Simulation summary

G0W0 with spin-orbit coupling gives Sc4Ba3O9 in R-3, no. 148 a theoretical band gap of 5.7 eV. r2SCAN+U+rVV10 gives Cr2F5 in C2/c a maximum local moment m_max of 3.06 μ_B, a saturation magnetic polarisation J_s of 0.00 T and a ferromagnetic stabilization energy relative to the lowest competing magnetic order of -8 meV per magnetic atom. Measurements on it find an ordered moment of 2.66 μB (for Cr, 2 K, neutron powder diffraction). r2SCANh predicts that Ga2Sr3O6 in I4/mmm, no. 139 has an atomic volume of 13 Å³ per atom. r2SCAN meta-GGA gives ScAg2In4 in P4/mmm a magnetization M of 0.0 μB/atom.